First-principles data

tetragonal Co₆NbTa in P4/mmm ([001] axis strained uniaxially by +1.5%) was studied in DFT (PBE), where its calculated Eg equals 0.00 eV. rhombohedral Ge₃Si in R3m was studied in DFT (PBE), where its calculated Eg equals 0.22 eV. cubic SnRuZrMg in F-43m was studied in DFT (r2SCAN), where its calculated Eg equals 0.00 eV. monoclinic Si₅C₇ in Cm was studied in DFT (LDA), where its calculated Eg equals 0.00 eV. Within PBEsol0, tetragonal SnTiBa₂O₆ in P4/mmm is found to have a calculated Eg of 3.99 eV. Experiment gives In0.5Ga0.5N (alloy, wurtzite, P63mc) a band gap of 1.75 eV (film, 295 K, optical absorption). InGaN2 in Cm (-0.8% uniaxial strain along [100]) was studied in PBE0@PBE, where its calculated Eg equals 1.89 eV. When ZnSe0.5Te0.5 (alloy, F-43m) is measured, the band gap is 2.12 eV. rhombohedral Zn₂SeTe in R3m was studied in DFT (PBE), where its calculated Eg equals 0.51 eV. As measured, unstrained NbC0.5 (alloy, orthorhombic) has a band gap of 0 eV (a metal, no gap). Within TPSS, Nb2C in Pnma (+1.6% uniaxial strain along [010]) is found to have a calculated Eg of 0.00 eV. orthorhombic Ti₂HfBa₃O₉ in Amm2 ([001] axis strained uniaxially by +2.4%) was studied in optB88-vdW, where its calculated Eg equals 2.67 eV. Experimentally, PbS0.5Se0.5 (alloy, Fm-3m) has a band gap of 0.33 eV (300 K). tetragonal Pb₂SSe in P4/nmm (starting structure Pmn2_1) was studied in DFT (PBEsol) (remark: doubtful: the gap is so narrow that the bands may be crossed or inverted), where its calculated Eg equals 0.10 eV. tetragonal Ga₂Co₂Ce in I4/mmm was studied in DFT (PBEsol), where its calculated Eg equals 0.00 eV. When Al0.5In0.5P (alloy, F-43m) is measured, the smallest direct gap is 2.69 eV (film, 5 K). Within DFT (LDA), trigonal AlInP₂ in P3m1 is found to have a calculated Eg of 1.33 eV. As measured, unstrained GaN (P63mc) has a band gap of 3.45 eV (298 K, direct). Within GW (G0W0 from PBE), gallium mononitride (under biaxial strain of +2% in the (0001) plane, other dimensions fixed) is found to have a calculated Eg of 2.43 eV. Within DFT (r2SCAN), cubic AlRhLi₂ in F-43m is found to have a calculated Eg of 0.00 eV. Sr2AlNbO6 in P4/mmm was studied in DFT (r2SCAN), where its calculated Eg equals 0.80 eV. Na3ScAs2 in Cmmm (at 4 GPa) was studied in DFT (PBEsol), where its calculated Eg equals 0.00 eV. Within DFT (PBEsol), tetragonal beryllium selenate in I-4 (lattice parameters set to BeSO₄ values) is found to have a calculated Eg of 4.30 eV. When Sc2O3 (bixbyite, Ia-3) is measured, the band gap is 6.3 eV. Sc2O3 in P-3m1 was studied in hybrid DFT (HSE06), where its calculated Eg equals 5.18 eV. Within LAK, monoclinic Al₂B₃N₃P₂ in Cm is found to have a calculated Eg of 1.38 eV. Within SCAN, rhombohedral ZnK₄P₂ in R-3m is found to have a calculated Eg of 1.33 eV. Within GLLB-SC, a 2D sheet of tellurium(IV) oxide is found to have a calculated Eg of 4.40 eV. In the lab, BaTiO3 (P4mm) shows a band gap of 3.3 eV (n-type). BaTiO3 in Amm2 (+2% biaxial strain in the (001) plane) was studied in GW (G0W0 from PBE), where its calculated Eg equals 3.65 eV. Within DFT (LDA), trigonal Mo₃TiSe₃Te₅ in P3m1 (+3% (0001) biaxial strain) is found to have a calculated Eg of 0.00 eV. MoVSeTe3 in P3m1 was studied in HSEsol, where its calculated Eg equals 0.00 eV.